How well do first-principles methods describe HoHg2 (P6/mmm)?

Volume: measured: 23.07 Å³/atom (diffraction) | calculated: DFT-PBEsol 22.58 Å³/atom; DFT-PBE 24.07 Å³/atom; DFT (r2SCAN) 23.36 Å³/atom